Q: What does HSE06@PBE give for orthorhombic TaAsO5 in Pnma, No. 62?
A: The computed widest gap near the Fermi level is 4.926 eV and the computed gap between filled and empty levels is 4.926 eV.

Task: estimate the GGA-PBE result for Ga incorporated on the Cd sublattice in spinel cadmium aluminate (substitution level 1/8).
Answer: computed widest gap near the Fermi level 2.622 eV and computed gap between filled and empty levels 0.000 eV

Q: What does rev-vdW-DF2 give for Cu substituting for Sn in Pb3SnO4 in P4mm (1 in 4)?
A: The computed widest gap near the Fermi level is 0.728 eV and the computed gap between filled and empty levels is 0.401 eV.

Task: estimate the HSE03 result for hexagonal AlGaIn2O6 in P-6m2, No. 187.
Answer: computed widest gap near the Fermi level 3.308 eV and computed gap between filled and empty levels 3.308 eV

Task: estimate the RPBE result for WMoSSe3 in P3m1.
Answer: computed widest gap near the Fermi level 0.773 eV and computed gap between filled and empty levels 0.773 eV

Q: What does HSE give for tetragonal InScN2 in P4/mmm, No. 123?
A: The computed widest gap near the Fermi level is 1.400 eV and the computed gap between filled and empty levels is 1.400 eV.

Task: estimate the mBJ result for Te incorporated on the S sublattice in 1T-platinum disulfide (substitution level 1/18).
Answer: computed widest gap near the Fermi level 0.460 eV and computed gap between filled and empty levels 0.460 eV
Measurements on undoped PtS2 (P-3m1) find a band gap of 0.95 eV (layer-type structure).

Task: estimate the LDA result for N incorporated on the C sublattice (site 3 of 3) in 6H-silicon carbide in P6_3mc, No. 186 (substitution level 1/24).
Answer: computed widest gap near the Fermi level 1.418 eV and computed gap between filled and empty levels 0.000 eV
As measured, undoped SiC (6H, P63mc) has a band gap of 3.0 eV (298 K).

Q: What does PBEsol+D3 give for a neutral Ga monovacancy in orthorhombic Ga2AlN3 in Imm2, No. 44 (simulation box of 30 atoms)?
A: The computed widest gap near the Fermi level is 1.875 eV and the computed gap between filled and empty levels is 0.397 eV.
Experiment gives Ga2AlN3 (alloy, P63mc) a band gap of 4.09 eV (film, photoluminescence peak).

Task: estimate the r²SCAN result for a neutral Au monovacancy (site 4 of 4) in monoclinic Au7InO4 in C2/m, No. 12 (simulation box of 36 atoms).
Answer: computed widest gap near the Fermi level 0.595 eV and computed gap between filled and empty levels 0.000 eV

Task: estimate the HSE06@PBE result for Ga substituting for Cd in CdCl2 in C2/m (1 in 12).
Answer: computed widest gap near the Fermi level 2.619 eV, computed gap between filled and empty levels 1.034 eV, net spin moment of the cell 1 μB and largest spin moment on one atom 0.329 μB
In the lab, undoped CdCl2 (R-3m) shows a band gap of 6.4 eV (single crystal, near-normal-incidence reflectance).

Task: estimate the HSE result for Cd incorporated on the Na sublattice (site 2 of 2) in rhombohedral NbTaNa2O6 in R3, No. 146 (substitution level 1/6).
Answer: computed widest gap near the Fermi level 3.689 eV and computed gap between filled and empty levels 0.000 eV